Computed values

compound  space group  case  theory  remark  result  measured
rutile nickelous fluoride  -  -  PBE+U  not the ground state  largest on-site spin moment 1.836 μ_B  ordered moment = 2 μB (rutile, for Ni)
Ga2S2Te  I4/mmm  -  rSCAN  -  calculated E_g 0.0 eV  -
cubic barium metatitanate  -  (001)-plane biaxial strain: -2.4%, cell clamped out of plane  PBEsol  doubtful  hole conductivity effective mass (directional harmonic mean) 1.122 mₑ  -
Ag2PbTiO4  P-3m1  at 4 gigapascals  HSE03  -  largest on-site spin moment 0.598 μ_B  -
Pb3SSe2  P-3m1  -  PBEsol  -  V/N 25 Å^3/atom  -
PtNiSi2  Pmn21  under biaxial strain of +3% in the (010) plane  PBEsol  -  lattice parameter a 3.602 angstrom; unit-cell parameter b 5.197 angstrom; c-axis lattice parameter 5.932 angstrom; mass density 9.270 g/cm³; average nearest-neighbor distance 2.374 angstrom; minimum first-shell coordination distance d_min of Si 2.353 angstrom  -
Ga5AlP4As2  P3m1  +1.6% uniaxial deformation along [11-20], cell otherwise fixed  WC  doubtful  CBM effective mass 0.22 mₑ  -
SnZnSe2  P4/mmm  -  LDA  -  formation energy per atom 0.0 eV per atom  -
MoSe2  -  sheet  MACE-MPA-0 (machine-learned potential)  -  in-plane ⟨Y_2D⟩ 99.14 N/m  -
alpha-quartz silicon(IV) oxide  P3221  +3% uniaxial deformation along [0001], cell otherwise fixed  PBEsol  -  calculated E_g 5.7 eV  unstrained SiO2 (hexagonal, P3121): band gap = 8.9 eV (direct)
CdSn3O4  P4mm  -  LDA  -  calculated direct band gap 1.198 eV  -
Si3C2Ge  I-4m2  -1.5% biaxial strain in the (001) plane  PBEsol  -  V/N 13 Å^3/atom  -
W2S3Se  -  atomically thin sheet, +4% uniaxial strain along the shortest lattice vector, other dimensions fixed  vdW-DF-cx  -  elastic strain energy 19.14 meV atom⁻¹; in-plane uniaxial stress (+ tensile, − compressive) 5.071 N/m  -
monoclinic tungstia  P21/c  +1.6% uniaxial deformation along [001], cell otherwise fixed  PBE  doubtful: a control may not isolate what it is meant to, or may not be quite as described  CBM effective mass 0.35 mₑ  unstrained WO3 (P21/c): electron mass = 0.9 m_e (298 K, approximate value)
Au2NaClBr2  P3m1  at 2 gigapascals  PBE  without LO-TO splitting  highest-frequency Γ mode without LO–TO splitting 168 1/cm  -
Mo3C2P  R32  +1% biaxial strain in the (0001) plane  revPBE  -  density of states within about 0.2 eV of the Fermi energy 0.284 states/eV per atom  -
In2AlSbAs2  Imm2  -  WC  without LO-TO splitting  highest-frequency Γ mode without LO–TO splitting 337 1/cm  -
Ga4AlN5  I-4m2  -  revPBE  -  calculated E_g 2.0 eV  Al0.2Ga0.8N (alloy, P63mc): optical gap = 3.88 eV (film, n-type, on sapphire, from transmission cut-off near 320 nm, nominal composition, optical transmission)
InScO3  R3c  -  PBE  without LO-TO splitting  highest-frequency Γ mode without LO–TO splitting 606 1/cm  -
monoclinic barium bismuth oxide  C2/m  (010)-plane biaxial strain: +2.4%, cell clamped out of plane  PBEsol  -  density of states within about 0.2 eV of the Fermi energy 0.037 states/eV per atom; elastic strain energy 14.43 meV atom⁻¹; avg. in-plane stress (+ = tension) 5.885 GPa  -
Ti5SnP6  C2/m  -  SevenNet-0 (machine-learned potential)  without LO-TO splitting  highest-frequency Γ mode without LO–TO splitting 324 1/cm  -
HfZr3Se8  R-3m  -  PBE  -  formation energy per atom -1.0 eV per atom  -
GeSi2O6  C2  +2% uniaxial strain along [100]  PBE  -  longest Ge–X distance (X = first-shell neighbor) 1.756 angstrom; ⟨ε_⊥⟩ -0.369 %  -
Sn8S7Se  Fmm2  lattice fixed to that of Pb8S7Se  rev-vdW-DF2  -  average nearest-neighbor distance 2.616 angstrom; mean distance between the tin site and the 5 closest atoms 2.928 angstrom  -
Ni7Ge2Si2  P3m1  at 2 gigapascals  PBEsol  -  lattice parameter a 3.874 angstrom; c-axis lattice parameter 9.746 angstrom; mass density 8.028 g/cm³; average nearest-neighbor distance 2.299 angstrom; minimum first-shell coordination distance d_min of Ge 2.236 angstrom; longest Ge–X distance (X = first-shell neighbor) 2.661 angstrom  -
zincblende boron nitride  -  under biaxial strain of -1.6% in the (001) plane  GFN1-xTB (tight binding)  -  elastic strain energy 8.195 meV atom⁻¹; avg. in-plane stress (+ = tension) -14.27 GPa  -
Hf3TaSe7Te  P3m1  uniaxial strain ∥ [0001]: +1.5%  rVV10  -  lattice parameter a 3.746 angstrom; c-axis lattice parameter 25.60 angstrom; mass density 7.455 g/cm³; average nearest-neighbor distance 2.706 angstrom; minimum first-shell coordination distance d_min of Se 2.671 angstrom; longest Se–X distance (X = first-shell neighbor) 2.699 angstrom  -
WZ aluminium arsenide  -  lattice fixed to that of GaAs  PBEsol  without LO-TO splitting  highest-frequency Γ mode without LO–TO splitting 361 1/cm  unstrained AlAs (zinc blende, F-43m): highest zone-centre phonon = 363 cm⁻¹ (Raman)
titanium(IV) oxide(B)  -  uniaxial strain ∥ [010]: -0.75%  PBEsol  doubtful  hole conductivity effective mass (directional harmonic mean) 3.903 mₑ  unstrained TiO2 (anatase, I41/amd): hole mass = 0.8 m_e (298 K)
Cd3Zn3STe5  Cm  -  GLLB-SC  -  CBM effective mass 0.11 mₑ  -
strontium zinc tungstate  P21/c  +1.5% uniaxial deformation along [010], cell otherwise fixed  HSE06@PBE  -  calculated E_g 5.0 eV  -
InGa3Al2N6  Cm  -1% biaxial strain in the (001) plane  r²SCAN  -  longest Ga–X distance (X = first-shell neighbor) 1.990 angstrom; relative change in the (001) interplanar spacing 0.540 %  -